crystal & space group & case & theory & remark & result & experimental value \\
\hline
Y2Rh2In & C2/m & Sc substituting for Y, 1 in 12 & r2SCAN & - & cell length a 9.264 Å; lattice constant b 5.873 Å; lattice parameter c 4.396 Å; mean distance between the dopant and its 15 nearest neighbours 3.276 Å; relative variation of the volume per atom -0.985 % & - \\
Ba3Ca3As2P4 & P-62m & - & r2SCAN & - & cell length a 8.072 Å; lattice parameter c 6.300 Å & - \\
Cd2HgZnSe4 & P-4m2 & - & r2SCAN & - & cell length a 4.245 Å; lattice parameter c 12.16 Å & - \\
ZrMoAl6 & P4/mmm & - & r2SCAN & - & cell length a 3.857 Å; lattice parameter c 8.614 Å & - \\
La3YIn4 & P4/mmm & - & r2SCAN & - & cell length a 3.880 Å; lattice parameter c 15.85 Å & - \\
Ti3TaC & C2/m & B on the C site (BC), 1 out of 6 & r2SCAN & - & cell length a 9.688 Å; lattice constant b 4.271 Å; lattice parameter c 8.159 Å; mean distance between the dopant and its 6 nearest neighbours 2.172 Å; relative variation of the volume per atom 0.677 % & - \\
Mo2CoNi & I4/mmm & - & r2SCAN & - & cell length a 3.744 Å; lattice parameter c 7.400 Å & - \\
β-HfMo2O8 & - & - & HSE06 & - & cell length a 11.33 Å; lattice constant b 8.013 Å; lattice parameter c 7.453 Å & a = 11.414, b = 7.91, c = 7.439 Å (powder X-ray diffraction, on the paper's own axes) \\
Mo3Cr & Pm-3n & - & r2SCAN & - & cell length a 4.908 Å & - \\
CsKSr2Bi2 & P4mm & - & HSE06 & - & cell length a 5.758 Å; lattice parameter c 8.807 Å; D_calc 4.351 g/cm^3; average nearest-neighbour interatomic distance 3.504 Å; mean nearest-neighbour distance of Cs 3.784 Å & - \\
Hg2Zn5S6Te & R3m & - & r2SCAN & - & cell length a 3.978 Å; lattice parameter c 69.08 Å & - \\
alpha-As2Te3 & C2/m & - & r²SCAN+rVV10 & - & cell length a 14.60 Å; lattice constant b 4.023 Å; lattice parameter c 9.975 Å; conventional unit-cell parameter β 94.86 ° & a = 14.342, b = 4.016, c = 9.89 Å (300 K, powder X-ray diffraction, on the paper's own axes) \\
NbWB & P2_1/m & - & r2SCAN & - & cell length a 3.260 Å; lattice constant b 3.179 Å; lattice parameter c 7.657 Å; D_calc 12.32 g/cm^3; average nearest-neighbour interatomic distance 2.260 Å; average distance from W to its 9 nearest neighbors 2.751 Å & - \\
CdHg4Zn3Te8 & Cmm2 & - & r2SCAN & - & cell length a 9.070 Å; lattice constant b 9.070 Å; lattice parameter c 12.74 Å & - \\
Hf2Si & I4/mcm & Li substituting for Hf, 1 in 16 & r2SCAN & - & cell length a 6.544 Å; lattice parameter c 5.178 Å; mean distance between the dopant and its 15 nearest neighbours 3.171 Å; relative variation of the volume per atom -0.273 % & - \\
Zr5Si3N & P6_3/mcm & Nb on the Zr site (NbZr) (8-fold site), 1 out of 20 & r2SCAN & - & cell length a 7.909 Å; lattice parameter c 5.581 Å; mean distance between the dopant and its 8 nearest neighbours 2.727 Å; relative variation of the volume per atom -0.880 % & - \\
WMo & Amm2 & - & r2SCAN & - & cell length a 4.473 Å; lattice constant b 4.461 Å; lattice parameter c 9.483 Å & - \\
LiYPtGe & F-43m & - & HSE06 & - & cell length a 6.486 Å; D_calc 8.850 g/cm^3; average nearest-neighbour interatomic distance 2.809 Å; average distance from Y to its 8 nearest neighbors 2.809 Å & - \\
Cu2InAlO4 & Pmma & Ag on the Cu site (AgCu) (site 1 of 2), 1 out of 8 & r2SCAN & - & cell length a 11.54 Å; lattice constant b 3.052 Å; lattice parameter c 5.409 Å; mean distance between the dopant and its 2 nearest neighbours 2.031 Å; relative variation of the volume per atom 0.919 % & - \\
La3NiAlS7 & P6_3 & Au on the Ni site (AuNi), 1 out of 4 & r2SCAN & not the ground state & cell length a 10.12 Å; lattice parameter c 6.182 Å; mean distance between the dopant and its 6 nearest neighbours 2.656 Å; relative variation of the volume per atom 0.377 % & - \\
Cd3ZnS2Te2 & P3m1 & - & r2SCAN & - & cell length a 4.314 Å; lattice parameter c 14.14 Å & - \\
wurtz-stannite MgCu2SiS4 & - & Pd on the Cu site (PdCu), 1 out of 8 & HSE06 & - & cell length a 7.534 Å; lattice constant b 6.531 Å; lattice parameter c 6.225 Å; mean distance between the dopant and its 4 nearest neighbours 2.463 Å; relative variation of the volume per atom 0.899 % & - \\
Ti2VCN2 & I4mm & B on the C site (B_C), 1 out of 5 & r2SCAN & - & cell length a 2.986 Å; lattice parameter c 12.71 Å; mean distance between the dopant and its 6 nearest neighbours 2.130 Å; relative variation of the volume per atom 0.674 % & - \\
CoPt2Ni9 & P4/mmm & - & r2SCAN & - & cell length a 3.602 Å; lattice parameter c 10.61 Å & - \\